Simulation summary

NiHgF3 in Pm-3m (spins ferromagnetic) was studied in DFT (LDA), where its average volume per atom equals 12.0 Å^3/atom.
LaYPt4Pb4 in P4mm, no. 99 was studied in DFT-PBEsol, where its average volume per atom equals 23.8 Å^3/atom.
BaSnHf2O6 in P4/mmm, no. 123 was studied in SevenNet-0 (machine-learned potential), where its average volume per atom equals 14.5 Å^3/atom.
MnBr2 in C2/m (at 0.5 GPa) was studied in vdW-DF-C09, where its average volume per atom equals 24.7 Å^3/atom.
Within DFT-PBEsol, ScMnNi2P2 in Pmn21 is found to have an average volume per atom of 12.4 Å^3/atom.
Pb2ZrTiO6 in Pmm2 was studied in DFT-PBEsol, where its average volume per atom equals 13.6 Å^3/atom.
Within RPBE, Ga8P3As5 in R3m, no. 160 is found to have an average volume per atom of 23.9 Å^3/atom.
Within MACE-MPA-0 (machine-learned potential), GeSiN2O in Cc, no. 9 (+0.5% biaxial strain in the (001) plane) is found to have an average volume per atom of 13.3 Å^3/atom.
Sn2ZrSiO6 in Amm2, no. 38 was studied in DFT-PBE, where its average volume per atom equals 13.8 Å^3/atom.
Sr2PbO4 in I4/mmm (at 4 GPa) was studied in DFT-PBE, where its average volume per atom equals 16.2 Å^3/atom. Experiment gives Sr2PbO4 (Pbam) at ambient pressure a volume of 15.47 Å³/atom (diffraction).
Ga2PSb in R3m, no. 160 (-3% biaxial strain in the (0001) plane) was studied in revTPSS, where its average volume per atom equals 23.3 Å^3/atom.
In4P3Sb in Amm2, no. 38 (+2.4% uniaxial strain along [010]) was studied in GFN1-xTB (tight binding), where its average volume per atom equals 28.4 Å^3/atom.
Within optB88-vdW, Ba3SnI8 in P3m1 is found to have an average volume per atom of 47.9 Å^3/atom.
Within PET-OMAD-S (machine-learned potential), Cu2FCl in P4/mmm is found to have an average volume per atom of 13.5 Å^3/atom.
moissanite-6H (silicon carbide) was studied in PBE+D3, where its average volume per atom equals 10.5 Å^3/atom. When it is measured, the volume is 10.36 Å³/atom (6-layer polytype, diffraction).
In2AlAsSb2 in Pm, no. 6 (+1% biaxial strain in the (010) plane) was studied in CHGNet 0.3.0 (machine-learned potential), where its average volume per atom equals 31.8 Å^3/atom.
MgBi2O5 in Cmcm, no. 63 (at 3 GPa) was studied in DFT-PBE (remark: doubtful: the cell isn't fully relaxed), where its average volume per atom equals 16.0 Å^3/atom.
indium monosulfide (InS) in P63/mmc, no. 194 (at 2 GPa) was studied in PET-OMat-S+D3(BJ) (machine-learned potential), where its average volume per atom equals 24.9 Å^3/atom. Experimentally, InS (Pnnm) at ambient pressure has a volume of 23.29 Å³/atom (diffraction).
Y3LuO6 in R3 (+3.6% biaxial strain in the (0001) plane) was studied in SevenNet-0 (machine-learned potential), where its average volume per atom equals 15.1 Å^3/atom.
Within DFT-PBE, WGe2 in I4/mmm (at 1.5 GPa) is found to have an average volume per atom of 15.4 Å^3/atom.
TaNbCN in Cm, no. 8 (-3.6% uniaxial strain along [010]) was studied in LAK, where its average volume per atom equals 11.1 Å^3/atom.
Au3Cu3Sn2 in R-3m, no. 166 was studied in MACE-MPA-0 (machine-learned potential), where its average volume per atom equals 17.3 Å^3/atom.
GeYSbS4 in I-4m2, no. 119 (at 3 GPa) was studied in DFT-PBEsol, where its average volume per atom equals 21.6 Å^3/atom.
Ga2Al2AsSb3 in Pm was studied in DFT-PBE, where its average volume per atom equals 28.9 Å^3/atom.